compound; space group; case; functional; remark; result; measured
dhcp magnesium metal; P63/mmc, No. 194; -; DFT-LDA; doubtful; mean Fermi speed 8.837 10⁵ m/s; -
TiPtS4; P2/m; on the lattice of HfPtS4; DFT (PBE); -; reciprocal of the direction-averaged inverse hole effective mass 0.590 m₀; -
ZrSiC2; P63mc, No. 186; -2% isotropic strain within the (0001) plane; GW (G0W0@PBE); -; calculated E_gap 1.02 eV; -
Y2GeSiO7; Cm, No. 8; -; WC; -; conduction-band effective mass 0.47 m₀; -
SnS2 (tin(IV) sulfide); Imma, No. 74; -; r2SCAN+D3(BJ); doubtful: it includes the strain energy of another functional's geometry; energy difference ΔE with respect to the I4/m phase 74.15 meV per atom; -
Sn2Si3C5; R3m; -; TPSS; -; conduction-band effective mass 0.32 m₀; -
Cd2SSe; R3m, No. 160; (0001) plane strained biaxially by +1.5%, remaining dimensions unchanged; Stillinger-Weber (force field); -; "strain-induced change in total energy 5.099 meV per atom; mean in-plane stress σ∥ (positive = tensile) 2.020 GPa"; -
cubic strontium hafnate; -; -; DFT (PBEsol); -; K0 176 GPa; -
TaN; P63mc; -; DFT (PBEsol); -; cell volume per atom 12.8 Å³/atom; TaN (P6/mmm): volume = 11.28 Å³/atom (diffraction)
RuNiGe; P63/mmc; -; DFT-LDA; -; density of electronic states g(E) within roughly 0.2 eV on either side of the Fermi level 0.823 states/eV per atom; -
AuAg3In; R3m; -; SevenNet-l3i5 (machine-learned potential); -; E_form 0.02 eV per atom; -
CuGe2; I4/mcm, No. 140; relaxed from Fmmm; PET-OMat-S (machine-learned potential); -; E_form 0.13 eV per atom; -
In6AlP3Sb4; R3m, No. 160; -; PET-OMat-S (machine-learned potential); without LO-TO splitting; highest Γ-point phonon frequency 307 cm-1; -
CdZnO2; P-4m2, No. 115; +1.5% [110]/[001] shear strain; r2SCAN meta-GGA; -; calculated E_gap 0.36 eV; -
rock-salt YN; Fm-3m; +1.6% biaxial strain in the (001) plane; DFT (PBEsol); -; "strain-induced change in total energy 7.957 meV per atom; mean in-plane stress σ∥ (positive = tensile) 5.720 GPa"; -
VHfTaTe6; P3m1, No. 156; -; PBE+D3(BJ); -; cell volume per atom 25.8 Å³/atom; -